DFT results

monoclinic BaBiO$_3$ [#12] by GGA-PBEsol → V/N 16.4 Å3/atom [expt.: volume = 16.51 Å³/atom (diffraction)]
MoSi2-type Hf$_2$Cu, -1.6% biaxial strain in the (001) plane by GGA-PBEsol → V/N 17.8 Å3/atom [expt.: unstrained Hf2Cu (I4/mmm): volume = 18.64 Å³/atom (diffraction)]
SnGeSi$_{12}$ [#160] by GFN1-xTB (tight binding) → V/N 22.7 Å3/atom
ZrTiH2 [Pm], -0.75% biaxial strain in the (001) plane by GGA-PBE → V/N 11.5 Å3/atom
SrMnCu$_8$Ga$_4$ [#140] by GGA-PBE → V/N 15.2 Å3/atom
Sn$_2$SbTaO$_6$ [#123], at 8 GPa by r²SCAN → V/N 13.3 Å3/atom
FeCoPtNi [#47], +2% biaxial strain in the (001) plane by GGA-PBE → V/N 12.7 Å3/atom
PdCoSi$_4$ [#166] by DFT-LDA → V/N 13.8 Å3/atom
Cu$_2$Al$_3$ [#164], -0.8% biaxial strain in the (0001) plane by r²SCAN → V/N 14.3 Å3/atom
TiPtNi$_2$Si$_4$ [#6] by GGA-PBE → V/N 14.0 Å3/atom
CoAl$_3$ [#221], +3% uniaxial strain along [111] by GGA-PBE → V/N 13.8 Å3/atom
Cd6S4SeTe [P3m1] by GGA-PBEsol → V/N 26.6 Å3/atom
Cr$_2$CN [#166], spins alternating (11-20) planes by GGA-PBE → V/N 8.7 Å3/atom
cubic perovskite CaMoO$_3$ [#221], at 6 GPa by GGA-PBE → V/N 12.0 Å3/atom [expt.: CaMoO3 (Pnma) at ambient pressure: volume = 11.84 Å³/atom (diffraction)]
TiTaMo [#74] by GGA-PBEsol → V/N 16.5 Å3/atom
GeSi7 [R3], -1.5% biaxial strain in the (0001) plane by Tersoff (force field) → V/N 18.3 Å3/atom